Simulation summary

formula  symmetry  case  method  cell volume per atom [Å³ per atom]  experimental value
Co3NiSi8  Pmmm  +1% biaxial strain in the (001) plane  GFN1-xTB (tight binding)  14.0  -
wurtzite CdTe  -  -  PET-MAD-S 1.6 (machine-learned potential)  35.2  CdTe (F-43m): volume 34.01 Å³/atom (diffraction)
phase V Na2SO4  -  -  DFT (PBE)  13.1  volume 12.67 Å³/atom (diffraction)
fcc Ta  -  -  DFT-LDA  17.8  Ta (P-421m): volume 18.41 Å³/atom (diffraction)
Al2Ga6Te3Se3S2  Pm  4.5 GPa  r²SCAN+D3(BJ)  23.3  -
NbC  P63/mmc  -  PET-MAD-S 1.6 (machine-learned potential)  13.1  NbC (Fm-3m): volume 11.16 Å³/atom (diffraction)
Ta4WMo3N8  C2/m  +0.75% biaxial strain in the (010) plane  r2SCAN meta-GGA  10.5  -
modified-fluorite RuO2  -  -  GFN1-xTB (tight binding)  9.7  RuO2 (P42/mnm): volume 10.45 Å³/atom (diffraction)